Computed values

CsKBa4O5 [P2/m] by HSE06 => calculated band gap 2.16 eV
InO$_{2}$SSb [Pnma] by HSE06+D3 => calculated band gap 1.87 eV
MgO$_{3}$V [P-1], no spin by r2SCAN => calculated band gap 0.63 eV
Br$_{4}$IPb$_{2}$Rb [I4/mcm] by vdW-DF3-opt2 => calculated band gap 2.34 eV; vs expt.: Br4IPb2Rb (alloy, tetragonal layered, RbPb2Br5 type, I4/mcm): optical gap = 2.94 eV (optical absorption spectroscopy)